Computed values

W [P63/mmc] | EAM (force field) (remark: doubtful: it relaxed to a cell whose proportions differ from the given one's by over 8%) | frequency of the lowest Γ-point optical mode (negative values denote imaginary frequencies): 83.01 cm-1
hexagonal Co6TiSiGe5 [#183] | SevenNet-l3i5 (machine-learned potential) | frequency of the lowest Γ-point optical mode (negative values denote imaginary frequencies): -53.89 cm-1
cinnabar-type mercuric oxide, +1.5% equibiaxial strain in (0001), other strain components zero | MACE-MPA-0+D3(BJ) (machine-learned potential) | frequency of the lowest Γ-point optical mode (negative values denote imaginary frequencies): 41.89 cm-1
zinc-blende ZnS, -3.6% equibiaxial strain in (001), other strain components zero | PBE | frequency of the lowest Γ-point optical mode (negative values denote imaginary frequencies): 297.1 cm-1
orthorhombic K2AuF5 (potassium gold fluoride) [#63] | SevenNet-l3i5+D3(BJ) (machine-learned potential) | frequency of the lowest Γ-point optical mode (negative values denote imaginary frequencies): 19.94 cm-1
GaAlN2 [P3m1] | r2SCAN | frequency of the lowest Γ-point optical mode (negative values denote imaginary frequencies): 121.3 cm-1 | mean clamped-ion dielectric constant: 4.761 | orientationally averaged refractive index in the long-wavelength limit: 2.182 | optical birefringence (extraordinary minus ordinary): 0.033 [experimental value: Al0.5Ga0.5N (alloy, P63mc): electronic permittivity 4.4 (film, in the basal plane, infrared ellipsometry)]
monoclinic intermetallic Ni3Pd [#12] | EAM (force field) | frequency of the lowest Γ-point optical mode (negative values denote imaginary frequencies): 91.62 cm-1
tetragonal zinc oxide (ZnO) [#129] | LDA | frequency of the lowest Γ-point optical mode (negative values denote imaginary frequencies): -276.2 cm-1
B2 MgSc, +2% strain along the [110] axis, no transverse cell relaxation | r2SCAN | frequency of the lowest Γ-point optical mode (negative values denote imaginary frequencies): 254.3 cm-1
tetragonal TaSbO5 [#107] | PET-OMAD-S (machine-learned potential) | frequency of the lowest Γ-point optical mode (negative values denote imaginary frequencies): -141.5 cm-1
orthorhombic intermetallic W3Ti2Al4 [#21] | EAM (force field) | frequency of the lowest Γ-point optical mode (negative values denote imaginary frequencies): 41.71 cm-1
Sb2SSeTe [R3m], +0.75% biaxial strain in the (0001) plane | MACE-MPA-0+D3(BJ) (machine-learned potential) | frequency of the lowest Γ-point optical mode (negative values denote imaginary frequencies): 58.04 cm-1
hexagonal LaIr3Ge2 (lanthanum iridium germanide) [#191], under uniaxial strain of +1.5% in the [1-100] direction | MACE-MPA-0 (machine-learned potential) | frequency of the lowest Γ-point optical mode (negative values denote imaginary frequencies): 45.34 cm-1
trigonal Hg2Zn4Se3Te3 [#156], +2.25% [11-20]/[0001] shear strain | SevenNet-l3i5 (machine-learned potential) | frequency of the lowest Γ-point optical mode (negative values denote imaginary frequencies): 17.99 cm-1
K5Cl4I [R-3m] | PET-OMat-S (machine-learned potential) | frequency of the lowest Γ-point optical mode (negative values denote imaginary frequencies): 35.33 cm-1
rhombohedral ScGaAlInO6 [#146], under uniaxial strain of +0.75% in the [0001] direction | SevenNet-0+D3(BJ) (machine-learned potential) | frequency of the lowest Γ-point optical mode (negative values denote imaginary frequencies): 146.1 cm-1